Computed values

* Bi1 Gd1 Ir1 (space group No. 62): r2SCAN mass per unit volume 13.49 g/cm^3, energy above the lowest-energy combination of other phases 124 meV per atom, atomization energy per atom 5.13 eV per atom, electronic density of states at the Fermi level N(E_F) 0.51 per eV per atom
* Na1 O4 Re1 (space group No. 62): HSE06 net magnetization 0.00 Bohr magnetons per atom
* Fe5 Si3 (space group No. 166): r2SCAN mass per unit volume 7.24 g/cm^3, energy above the lowest-energy combination of other phases 10 meV per atom, atomization energy per atom 4.90 eV per atom, electronic density of states at the Fermi level N(E_F) 0.15 per eV per atom [experimental value: Fe5 Si3 (hexagonal, P63/mcm): density 6.55 g/cm³]
* tetragonal CaSiO3 perovskite (space group No. 140): HSE06 theoretical smallest direct gap 5.98 eV
* BeFeO4 (space group I-4): PBE net magnetization 0.00 Bohr magnetons per atom
* Cs1 Na2 (space group No. 140): r2SCAN mass per unit volume 1.57 g/cm^3, energy above the lowest-energy combination of other phases 42 meV per atom, atomization energy per atom 0.90 eV per atom, electronic density of states at the Fermi level N(E_F) 0.60 per eV per atom
* B2 Ba1 C2 (space group No. 140): r2SCAN mass per unit volume 4.57 g/cm^3, atomization energy per atom 6.23 eV per atom
* Br4 Hf1 Zr1 (space group No. 31), start: r²SCAN: GW (G0W0@r2SCAN) theoretical energy gap 1.19 eV
* Bi2 Cs1 F7 (space group No. 15): HSE06 theoretical smallest direct gap 6.50 eV
* CaEu3Ni4 (space group P3m1): r2SCAN formation energy from the elements -0.13 eV per atom
* Ba2 O6 Sc1 W1 (space group No. 139): r2SCAN+U mass per unit volume 7.20 g/cm^3
* Bi1 O3 Rb1 (space group No. 65): r2SCAN+rVV10 net magnetization 0.00 Bohr magnetons per atom
* Ag1 Bi1 O6 Pd2 (space group No. 65): r2SCAN+rVV10 net magnetization 0.03 Bohr magnetons per atom
* Rh1 Si2 (space group No. 225): r2SCAN V/N 15.0 Å^3/atom
* Al2 Ba1 Pd3 (space group No. 191): r2SCAN V/N 19.3 Å^3/atom
* Al1 Ba2 O6 Sb1 (space group No. 225): DD-r2SCANH with spin-orbit coupling lowest direct band-to-band transition energy minus band gap in DD-r2SCANH 0.00 eV
* As3 Ca4 Na1 (space group No. 1), gap: HSE06, wavelength: 589, thickness: 500: r2SCAN with independent particles and HSE06's gap, where absorption reaches 1 per μm E(α = 1 μm⁻¹) 1.43 eV
* Hf6 Ni8 Os8 Si7 (space group No. 225): the learned potential PET-OMATPES, at its own relaxed structure and not DFT's mean atomic volume of the MLFF-optimized structure 13.84 Å^3/atom, ML-potential energy of formation for structures optimised with the same potential -0.628 eV per atom, formation energy with respect to competing phases, with relaxations and energies from the same ML interatomic potential 60 meV per atom
* Al1 Au1 Zr1 (space group No. 187): r2SCAN V/N 18.5 Å^3/atom
* Li3 Na1 O8 S2 (space group No. 12): HSE06 theoretical smallest direct gap 8.20 eV, mass per unit volume 2.63 g/cm^3
* Ba2 Mo1 O6 Ta1 (space group No. 225): HSE06 mass per unit volume 7.83 g/cm^3
* zinc-blende SrO: r2SCAN formation energy from the elements -2.77 eV per atom [experimental value: SrO (Fm-3m): formation enthalpy -592 kJ/mol, or -3.068 eV/atom (298 K, Kubaschewski thermochemical tables)]
* Nb1 W9 (space group No. 123): r2SCAN formation energy from the elements -0.03 eV per atom
* Ca1 O6 Sc2 Th1 (space group No. 146): HSE06 net magnetization 0.00 Bohr magnetons per atom
* Ga1 Ge1 Mn2 Ni4 (space group No. 166): r2SCAN net magnetization 1.12 Bohr magnetons per atom
* δ-Ni3Sb: r2SCAN net magnetization 0.00 Bohr magnetons per atom
* Eu1 O5 Sc3 (space group No. 63): r2SCAN mass per unit volume 5.54 g/cm^3, energy above the lowest-energy combination of other phases 38 meV per atom, atomization energy per atom 6.69 eV per atom, electronic density of states at the Fermi level N(E_F) 0.17 per eV per atom
* Cu1 Ga1 Ni1 Zn1 (space group No. 216): r2SCAN mass per unit volume 8.76 g/cm^3, energy above the lowest-energy combination of other phases 55 meV per atom, atomization energy per atom 3.43 eV per atom, electronic density of states at the Fermi level N(E_F) 0.32 per eV per atom
* Ag3 O12 Ta4 (space group No. 204): r2SCAN net magnetization 0.05 Bohr magnetons per atom
* H1 Hf1 N1 O1 (space group No. 62): r2SCAN+D4 theoretical smallest direct gap 3.56 eV
* ZnZrF6 (space group P-31c): PBE mass per unit volume 3.75 g/cm^3, energy above the lowest-energy combination of other phases 22 meV per atom, atomization energy per atom 4.97 eV per atom
* Be3 Ni2 Sc1 (space group No. 191): r2SCAN (remark: the magnetic order is undecided) largest site-resolved magnetic moment 0.08 Bohr magnetons, magnetisation μ_0M 0.06 T, magnitude of the spin polarization at the Fermi level 18 %, ferromagnetic stabilization energy relative to the lowest competing magnetic order 1.4 meV per magnetic atom